Computed values

band alignment (HSE06, as a correction to r2SCAN+rVV10) gives a (0001)-oriented surface of K2PbCr2O8 in R-3m a HSE06 min(CBO, VBO) vs. GaAs of 0.30 eV, a HSE06 valence band offset (hole barrier) from GaAs at the most stable surface of 0.30 eV and a HSE06 conduction band offset relative to GaAs for the most stable surface of 1.89 eV. r²SCAN gives Co at an interstitial site in CaGdO2 in R-3m (remark: with one O atom pushed out of its site) a relaxation volume of one Co interstitial of 33.3 Å^3. r²SCAN predicts that a (120)-oriented surface of palladium monotelluride (PdTe) in P42/m (remark: perhaps lowered by a distortion) has a surface energy per unit area of 0.55 J/m^2. r²SCAN gives a (111)-oriented surface of LaY3O6 in Ia-3 a surface energy per unit area of 0.93 J/m^2. r2SCAN+rVV10 gives tetragonal Sr2CaWO6 a volume per atom of 13.7 Å^3/atom. Measurements on Sr2CaWO6 (P21/c) find a volume of 13.84 Å³/atom (293 K, diffraction). r²SCAN gives a (010)-oriented surface of bismuth orthotantalate (BiTaO4) in P-1 an IP of 5.81 eV. r²SCAN predicts that a neutral O vacancy defect in MnV2O4 in I41/amd (under oxygen-rich conditions) has a ΔE_f of 5.46 eV. r²SCAN gives Co2Ni3 in I4/mmm a ρ of 9.22 g/cm³, a formation energy ΔE_cp relative to the most competing phases of 8 meV per atom, a cohesive energy of 4.69 eV atom⁻¹ and a density of states at the Fermi energy of 0.73 per eV per atom. When Co0.4Ni0.6 (alloy, Fm-3m) is measured, the density is 9 g/cm³ (film, electrodeposited). vdW-DF3-opt2 gives Nb2Te in P4/nmm a volume per atom of 21.4 Å^3/atom. HSE06 gives Lu6WO12 in R-3 a calculated band gap of 4.29 eV. r²SCAN gives a (110)-oriented surface of lutetium hafnate (Lu2Hf2O7) in C2/m a surface energy per unit area of 1.35 J/m^2. r2SCAN+D4 predicts that Bi7HgGe8Te20 in P3m1 (non-spin-polarized) has a volume per atom of 31.3 Å^3/atom. r²SCAN gives UPtSi in C2/m (face: (0 0 1)) a surface energy γ of the (001) face with its energetically favored termination of 1.34 J/m^2 and a work function of the most stable (001) termination of 2.92 eV. r²SCAN gives ZrCoGa in Imma a K_0 of 134 GPa. HSE06 predicts that Ba2CaWO6 in Fm-3m has a calculated band gap of 4.27 eV. As measured, Ba2CaWO6 (I4/m) has an optical gap of 3.6 eV (at room temperature, from the onset of optical absorption). r²SCAN predicts that a (213)-oriented surface of Rh2NbGa in I4/mmm has an E_vac − E_F of 4.52 eV.